First-principles data

Compound, Space group, Case, lab value, Theory, Result
tritin tetraoxide (Sn3O4), No. 14, "(100) biaxial strain, ε = +3.6%", -, LDA, ΔE vs. the undeformed cell 19.11 meV/atom; half-trace of the in-plane stress tensor (compression negative) 5.143 GPa
Sn3As2Se6, No. 147, -, -, PBEsol, highest zone-center phonon frequency of the computed cell 235.8 cm-1
Be4SO3, No. 38, -, -, optB86b-vdW, computed E_g (direct) 3.017 eV
MnSnF6, No. 2, -, -, r2SCAN, maximum local spin moment 4.427 Bohr magnetons
ZrTiZnIn, No. 99, -, -, PBEsol, single-crystal elastic constant C13 87.69 GPa; single-crystal elastic constant C33 157.0 GPa; single-crystal elastic constant C44 80.98 GPa; intraband plasma frequency ω_p (isotropic average) 3.500 eV; ω_p (basal plane) 4.031 eV; free-carrier plasma energy in the c direction 2.063 eV
cubic calcium metagermanate perovskite, No. 221, -, CaGeO3 (Pnma): volume 10.32 Å³/atom (diffraction), HSE06, average volume per atom 10.4 Å3/atom
RbTaF3, No. 221, "(001) biaxial strain, ε = -2.25%", -, LDA, computed energy gap 0.00 eV
CsCP, R3m, -, -, PBEsol+D3(BJ), formation energy 0.67 eV/atom
K2NaYI6, No. 146, -, -, r2SCAN+SOC, formation energy -1.76 eV/atom
In3Al4P4As3, R3m, -, -, r2SCAN, lowest zone-centre optic mode frequency (negative when imaginary) 31.97 cm-1
ordered LaHf0.75Zr0.25Ge, No. 12, -, -, r2SCAN, average volume per atom 25.3 Å3/atom
CaAgIn2, No. 160, -, -, r2SCAN, basal-plane ρλ 15.44 10⁻¹⁶ Ω m²; ρ_0λ along c 18.18 10⁻¹⁶ Ω m²